crystal & symmetry & system & theory & remark & result & experimental value \\
\hline
Sr6SnGeO2 & Fm-3m & - & PBEsol & doubtful: the cell and its end members may not have kept one structure & energy of mixing from Sr3SnO and Sr3GeO in the Pm-3m structure 3.108 meV/atom & - \\
ordered WSi$_{0.5}$Ge$_{0.5}$ & P2/m, No. 10 & - & PBEsol & - & formation energy 0.28 eV per atom & - \\
InAl$_3$ZnCdO$_8$ & Cm, No. 8 & - & Hartree-Fock & - & highest zone-centre vibration of the computed cell 851.0 cm⁻¹; energy of mixing from CdZnIn4O8 and CdZnAl4O8 in the R3m structure 63.10 meV/atom & - \\
TlAgGeF$_6$ & P312, No. 149 & -4.5% biaxial strain in the (0001) plane, other dimensions held & PBEsol & - & mean in-plane stress, positive in tension -5.314 GPa & - \\
AlInO$_3$ & R$\bar{3}$, No. 148 & on the lattice of GaAlO3 & HSE06 & - & computed band gap 5.50 eV & - \\
PdNa$_2$H$_6$ & Fm$\bar{3}$m, No. 225 & +1% uniaxial strain along [001] & r2SCAN & - & lowest optical phonon at the zone centre (negative if imaginary) 139.7 cm⁻¹; mean electronic relative permittivity 3.291; long-wavelength refractive index (mean over directions) 1.814; birefringence (extraordinary less ordinary index) -0.001 & - \\
CuPt & P6$_3$/mmc, No. 194 & - & MACE-MPA-0 (machine-learned potential) & - & volume 14.0 Å³ per atom & - \\
AlLaPAs & Cm, No. 8 & - & r2SCAN & - & mean electron effective mass 0.39 electron masses & - \\
BaB$_2$SiTe$_6$ & P1, No. 1 & - & PET-MAD-S 1.6 (machine-learned potential) & - & bulk modulus 29 GPa & - \\
Zn$_2$CdMgO$_4$ & Cmmm, No. 65 & +1.5% shear strain between [010] and [001] & SevenNet-0 (machine-learned potential) & without LO-TO splitting & highest zone-center phonon frequency 527 cm⁻¹ & - \\
AlB2-type HfB2 & P6/mmm & +3% uniaxial strain along [11-20], other dimensions held & PBEsol & - & lowest optical phonon at the zone centre (negative if imaginary) 424.2 cm⁻¹ & - \\
Ru$_3$Ta$_2$Sc & P4/mmm, No. 123 & on the lattice of LaTa2Ru3 & OFR2 & - & computed band gap 0.00 eV & - \\
Cd$_4$HgSSe$_4$ & R3m, No. 160 & - & HSE06 & - & computed band gap 0.94 eV & - \\
CrO2 & R3m & - & HSE06+D3(BJ) & - & computed smallest direct gap 2.074 eV & - \\
CaAg4P2 & Cmmm & -0.8% biaxial strain in the (001) plane & PET-MAD-S 1.6 (machine-learned potential) & - & energy relative to the unstrained cell 0.866 meV/atom; mean in-plane stress, positive in tension -0.968 GPa & - \\
InB$_4$N$_5$ & I$\bar{4}$m2, No. 119 & - & PBEsol & doubtful & hole mass (harmonic mean over directions) 0.911 m_e & - \\
TiMnRhSn & F-43m & - & HISS+SOC & - & volume 14.5 Å³ per atom & - \\
MoCaPb$_2$O$_6$ & C2/m, No. 12 & on the lattice of Ba2CaMoO6 & PBEsol & - & computed band gap 1.27 eV & - \\
vaesite (nickel disulfide) & - & - & PET-OMAD-S (machine-learned potential) & - & longitudinal speed of sound in a polycrystal 5.921 km/s; transverse speed of sound in a polycrystal 3.065 km/s; elastic Debye temperature 423.7 K & - \\
tetragonal yttrium dicarbide & I4/mmm, No. 139 & -1% uniaxial strain along [110] & N12 & - & density of states within about 0.2 eV of the Fermi level 0.256 states/eV per atom; mean Fermi velocity 9.234 10⁵ m/s; energy relative to the unstrained cell 1.233 meV/atom; uniaxial stress, positive in tension -2.155 GPa & - \\
Cd$_2$BeO$_3$ & Imm2, No. 44 & -0.8% biaxial strain in the (001) plane & HSE06 & - & lattice constant a 3.144 Å; lattice constant b 9.763 Å; lattice constant c 4.806 Å; density 6.344 g/cm³; mean distance to the nearest neighbour 1.832 Å; shortest distance from O to its first shell of neighbours 1.614 Å & - \\
potassium tantalum oxide & Pm$\bar{3}$m, No. 221 & - & HSE06 & - & volume 12.7 Å³ per atom & volume 12.69 Å³/atom (298 K, diffraction) \\
W$_2$OF$_8$ & C2/m, No. 12 & +1.2% biaxial strain in the (001) plane & r2SCAN+rVV10 & - & volume 15.5 Å³ per atom & - \\
Al$_5$N$_4$P & Imm2, No. 44 & - & optB88-vdW & - & computed band gap 0.00 eV & - \\
ordered MgS$_{0.25}$Te$_{0.75}$ & Pmn2$_1$, No. 31 & - & SCAN+rVV10 & - & formation energy -1.13 eV per atom & - \\
GaCuNi$_2$ & P4/mmm, No. 123 & - & PET-OMat-S (machine-learned potential) & - & lowest optical phonon at the zone centre (negative if imaginary) 150.3 cm⁻¹ & - \\
HfMo2PtS8 & C2/m & - & SevenNet-0 (machine-learned potential) & - & lowest optical phonon at the zone centre (negative if imaginary) -97.24 cm⁻¹ & - \\
MgAuTa$_2$ & P4/mmm, No. 123 & on the lattice of Ta2AuAl & r2SCAN & doubtful & resistivity at 300 K 18.9 μΩ cm & - \\
magnesium telluride & R$\bar{3}$m, No. 166 & -3% uniaxial strain along [11-20] & CAM-B3LYP & - & computed band gap 5.42 eV & unstrained MgTe (phase not stated): band gap 3.49 eV \\
ZnHgMg$_2$S$_4$ & P3m1, No. 156 & at 2 GPa & HISS & - & volume 21.8 Å³ per atom & - \\
NbHfS$_2$Te$_2$ & P3m1, No. 156 & - & r2SCAN & doubtful: it includes the strain energy of another functional's geometry & formation energy -1.06 eV per atom & - \\
InGa4N4Sb & Cm & - & PET-OMAD-S (machine-learned potential) & - & shear modulus (Hill average) 61.52 GPa; Young's modulus (Hill average) 158.1 GPa; highest zone-centre vibration of the computed cell 606.9 cm⁻¹; Poisson's ratio (Hill average) 0.285; longitudinal speed of sound in a polycrystal 5.605 km/s; transverse speed of sound in a polycrystal 3.074 km/s & - \\